Simulation summary

[r2SCAN] Li2PtC2 in P-3m1: unit-cell parameter a = 3.844 Å, lattice constant c = 5.186 Å, ρ = 5.831 g/cm³, average nearest-neighbor distance = 1.805 Å, distance from carbon to the closest atom in its first coordination shell = 1.262 Å, first-shell C bond distance (max.) = 1.262 Å
[rev-vdW-DF2] ZnGe2SnTe5 in P3m1, #156: unit-cell parameter a = 4.227 Å, lattice constant c = 16.19 Å, ρ = 6.411 g/cm³, average nearest-neighbor distance = 2.887 Å
[PBE] Sc4AlN5 in I4/mmm, at 2.5 GPa: unit-cell parameter a = 3.141 Å, lattice constant c = 22.00 Å, ρ = 4.237 g/cm³, average nearest-neighbor distance = 2.142 Å, distance from nitrogen to the closest atom in its first coordination shell = 2.069 Å, first-shell N bond distance (max.) = 2.298 Å
[PBEsol] Cu2ZnO4 in I41/a: unit-cell parameter a = 5.950 Å, lattice constant c = 8.052 Å, ρ = 5.975 g/cm³, average nearest-neighbor distance = 1.870 Å
[PBE] WCrO4 in Cmmm, +1% uniaxial strain along [001]: unit-cell parameter a = 6.551 Å, b-axis lattice constant = 6.780 Å, lattice constant c = 2.909 Å, ρ = 7.708 g/cm³, average nearest-neighbor distance = 1.958 Å, distance from oxygen to the closest atom in its first coordination shell = 1.929 Å
[rev-vdW-DF2] WMo3Te8 in Imm2, +3.6% uniaxial strain along [001]: unit-cell parameter a = 3.511 Å, b-axis lattice constant = 27.93 Å, lattice constant c = 6.343 Å, ρ = 7.971 g/cm³, average nearest-neighbor distance = 2.734 Å, distance from tungsten to the closest atom in its first coordination shell = 2.737 Å
[PBE] ZrTi2PtSi4 in Pm, -1.5% uniaxial strain along [010]: unit-cell parameter a = 5.280 Å, b-axis lattice constant = 3.684 Å, lattice constant c = 6.474 Å, ρ = 6.578 g/cm³, average nearest-neighbor distance = 2.572 Å, distance from zirconium to the closest atom in its first coordination shell = 2.677 Å
[PBE] SnCuMg6 in Amm2, #38, (001)-plane biaxial strain: +2%: unit-cell parameter a = 5.060 Å, b-axis lattice constant = 6.298 Å, lattice constant c = 10.86 Å, ρ = 3.148 g/cm³, average nearest-neighbor distance = 2.960 Å, distance from copper to the closest atom in its first coordination shell = 2.813 Å
[rev-vdW-DF2] MnSnN2 in P3m1, -1.5% biaxial strain in the (0001) plane: unit-cell parameter a = 3.102 Å, lattice constant c = 6.880 Å, ρ = 5.839 g/cm³, average nearest-neighbor distance = 1.917 Å, distance from nitrogen to the closest atom in its first coordination shell = 1.811 Å, first-shell N bond distance (max.) = 1.854 Å
[PBE] V3Zr2ErSi6 in Immm, #71: unit-cell parameter a = 5.266 Å, b-axis lattice constant = 8.141 Å, lattice constant c = 18.00 Å
[r2SCAN] orthorhombic ZnSnN2 in Pna21: unit-cell parameter a = 5.854 Å, b-axis lattice constant = 6.738 Å, lattice constant c = 5.480 Å, ρ = 6.518 g/cm³, average nearest-neighbor distance = 2.051 Å [experimental value: ZnSnN2 (Pna21): a = 5.954 Å (film, synchrotron XRD, on the paper's own axes)]
[PBE] RuIr2Co in C2/m, +1.6% biaxial strain in the (001) plane: unit-cell parameter a = 8.984 Å, b-axis lattice constant = 2.732 Å, lattice constant c = 4.580 Å, ρ = 16.39 g/cm³, average nearest-neighbor distance = 2.655 Å, distance from iridium to the closest atom in its first coordination shell = 2.644 Å